When Mg7B (C2/m) is calculated with r2SCAN, the average volume per atom is 20.6 Å3/atom.
Experiment gives Se2Br2 (Aea2) a volume of 31.48 Å³/atom (diffraction). We ran r²SCAN+rVV10 on diselenium dibromide (Se2Br2) (Aea2, no. 41) and found that its average volume per atom is 32.0 Å3/atom.
When Cu4O21Sr7Tc6 (P-1, no. 2) is calculated with r²SCAN+U, the average volume per atom is 12.7 Å3/atom.
When Zr5Al3C2 (Cmcm) is calculated with r2SCAN, the average volume per atom is 17.3 Å3/atom.
When Ag5AlS4 (P2_1, no. 4) is calculated with r²SCAN+rVV10, the average volume per atom is 20.2 Å3/atom.
We ran r2SCAN on Be6C2O3 (P1) (no spin) and found that its average volume per atom is 8.7 Å3/atom.
We ran r2SCAN on Al4C2Si (P2_1/m, no. 11) (nonmagnetic calculation) and found that its average volume per atom is 13.2 Å3/atom.
When RhS3Ti (P2_1/m, no. 11) is calculated with r²SCAN+rVV10, the average volume per atom is 17.3 Å3/atom.
We ran PBEsol on Mg15Ni7Al8O15 (P4/mmm) and found that its average volume per atom is 10.3 Å3/atom.
When Ag3Bi2Sn5 (P-3m1, no. 164) is calculated with r²SCAN+rVV10, the average volume per atom is 29.6 Å3/atom.
As measured, ZnSiO3 (C2/c) has a volume of 11.05 Å³/atom (diffraction). When clinopyroxene ZnSiO3 (C2/c) is calculated with r2SCAN, the average volume per atom is 11.1 Å3/atom.
We ran r2SCAN on LaMn2V (Cmcm, no. 63) and found that its average volume per atom is 20.9 Å3/atom.